{"compound": "cubic Co₄B₆O₁₃", "space_group": "I4̄3m, no. 217", "system": "point defect Bi(Co), 1 of 8 replaced", "method": "PBEsol+U", "remark": "not the ground state", "calculated widest gap near the Fermi level [eV]": 2.347, "calculated gap between filled and empty levels [eV]": 0.000}
{"compound": "sinoite (Si₂N₂O)", "method": "EV93", "calculated widest gap near the Fermi level [eV]": 5.644, "calculated gap between filled and empty levels [eV]": 5.644}
{"compound": "orthorhombic BaScAuSe₃", "space_group": "Cmcm, no. 63", "system": "point defect La(Ba), 1 of 6 replaced", "method": "HSE06", "calculated widest gap near the Fermi level [eV]": 1.424, "calculated gap between filled and empty levels [eV]": 0.000}
{"compound": "U4Si2Ge2O15N", "space_group": "P1", "method": "HSE06", "remark": "doubtful", "calculated widest gap near the Fermi level [eV]": 1.266}
{"compound": "tetragonal Al₃AsSb₂", "space_group": "I4̄m2, no. 119", "system": "neutral point defect Sb(Al) (next to 2 As and 2 Sb), supercell of 54 atoms", "method": "mBEEF", "calculated widest gap near the Fermi level [eV]": 0.414, "calculated gap between filled and empty levels [eV]": 0.414}
{"compound": "Sc2Se3", "space_group": "R-3m", "system": "Br substituting for Se (6-fold site), 1 in 21", "method": "HSE06+D3(BJ)", "calculated widest gap near the Fermi level [eV]": 2.074, "calculated gap between filled and empty levels [eV]": 0.000, "measured": "undoped Sc2Se3 (Fddd): band gap 2.13 eV"}
{"compound": "monoclinic Mg₃CdSn₂O₆", "space_group": "Pm, no. 6", "method": "HSE06+D3", "calculated widest gap near the Fermi level [eV]": 2.090, "calculated gap between filled and empty levels [eV]": 2.090}
{"compound": "rhombohedral Mg₂Pb₅S₄Se₃", "space_group": "R3m, no. 160", "system": "neutral point defect V(S) (site 3 of 4), supercell of 42 atoms", "method": "HSE06", "calculated widest gap near the Fermi level [eV]": 0.697, "calculated gap between filled and empty levels [eV]": 0.697}
{"compound": "Cd2GeSiP4", "space_group": "I-4", "system": "Se substituting for P, 1 in 20", "method": "SOGGA", "calculated widest gap near the Fermi level [eV]": 1.060, "calculated gap between filled and empty levels [eV]": 0.000}
{"compound": "tetragonal Y₂MnSe₄", "space_group": "I4₁/amd, no. 141", "method": "HSE06", "calculated widest gap near the Fermi level [eV]": 1.653, "calculated gap between filled and empty levels [eV]": 1.653, "largest spin moment on one atom [μB]": 4.518}
{"compound": "monoclinic IrP₂", "space_group": "P2₁/c, no. 14", "system": "point defect Ru(Ir), 1 of 12 replaced", "method": "HSE06", "calculated widest gap near the Fermi level [eV]": 1.172, "calculated gap between filled and empty levels [eV]": 0.000, "measured": "undoped IrP2 (P21/c): optical gap 1.1 eV (298 K)"}
{"compound": "In3GaAl3P7", "space_group": "Imm2", "method": "HISS", "calculated widest gap near the Fermi level [eV]": 2.326, "calculated gap between filled and empty levels [eV]": 2.326}
{"compound": "monoclinic MgAg₂SiSSe₃", "space_group": "Cm, no. 8", "method": "PBEsol", "calculated widest gap near the Fermi level [eV]": 0.840, "calculated gap between filled and empty levels [eV]": 0.840}
{"compound": "monoclinic CaP₂O₄H₄", "space_group": "C2/c, no. 15", "system": "neutral point defect V(P), supercell of 44 atoms", "method": "HISS", "remark": "doubtful", "calculated widest gap near the Fermi level [eV]": 3.570}
{"compound": "orthorhombic BeZn₇Te₈", "space_group": "Amm2, no. 38", "system": "point defect Sb(Te) (site 3 of 4), dopant: Sb, 12.5%", "method": "HSE06", "calculated widest gap near the Fermi level [eV]": 1.835, "calculated gap between filled and empty levels [eV]": 0.000}
{"compound": "cubic Mg₆SiO₈", "space_group": "Fm3̄m, no. 225", "method": "r2SCAN", "calculated widest gap near the Fermi level [eV]": 5.859, "calculated gap between filled and empty levels [eV]": 5.859}
{"compound": "lithium niobite (LiNbO₂)", "system": "point defect As(Li), 1 of 8 replaced", "method": "DD-RSH-CAM", "calculated widest gap near the Fermi level [eV]": 1.629, "calculated gap between filled and empty levels [eV]": 1.629, "net spin moment of the cell [μB]": 2, "largest spin moment on one atom [μB]": 0.766}
{"compound": "Sb4O5Cl2", "space_group": "P21/c", "system": "S substituting for Cl, 1 in 8", "method": "HSE06", "calculated widest gap near the Fermi level [eV]": 2.224, "calculated gap between filled and empty levels [eV]": 1.257, "net spin moment of the cell [μB]": 1, "largest spin moment on one atom [μB]": 0.416, "measured": "undoped Sb4O5Cl2 (monoclinic, P21/c): band gap 3.36 eV (powder, UV-vis diffuse reflectance)"}
{"compound": "orthorhombic BaLaCuS₂Se", "space_group": "Cmcm, no. 63", "method": "HSE06", "calculated widest gap near the Fermi level [eV]": 2.157, "calculated gap between filled and empty levels [eV]": 2.157}
{"compound": "h-WO₃", "space_group": "P6₃/mcm, no. 193", "method": "HSE06", "calculated widest gap near the Fermi level [eV]": 2.358, "calculated gap between filled and empty levels [eV]": 2.358, "measured": "WO3 (P21/c): band gap 2.7 eV (indirect)"}
{"compound": "monoclinic SnZrGe₂O₇", "space_group": "C2, no. 5", "system": "neutral point defect V(O) (site 3 of 4), supercell of 33 atoms", "method": "DD-r²SCANH+SOC", "calculated widest gap near the Fermi level [eV]": 4.489, "calculated gap between filled and empty levels [eV]": 4.489}
{"compound": "rhombohedral Mg₂Cd₂S₃Se", "space_group": "R3m, no. 160", "system": "neutral point defect V(S) (site 1 of 3), supercell of 32 atoms", "method": "PBEsol", "calculated widest gap near the Fermi level [eV]": 1.297, "calculated gap between filled and empty levels [eV]": 1.297}
{"compound": "trirutile MgBi₂O₆", "system": "point defect Cr(Mg), 1 of 4 replaced", "method": "HSE06", "remark": "doubtful: the moment doesn't fit the electron count, so bands are partly filled on this k-mesh", "calculated widest gap near the Fermi level [eV]": 0.451, "calculated gap between filled and empty levels [eV]": 0.000, "net spin moment of the cell [μB]": 2.75, "largest spin moment on one atom [μB]": 2.838, "measured": "undoped MgBi2O6 (P42/mnm): band gap 1.8 eV (powder, optical band gap)"}
{"compound": "zircon-type HfSiO₄", "system": "point defect Ba(Hf), 1 of 8 replaced", "method": "PBEsol", "calculated widest gap near the Fermi level [eV]": 4.802, "calculated gap between filled and empty levels [eV]": 0.019, "measured": "undoped HfSiO4 (amorphous): band gap 6.0 eV"}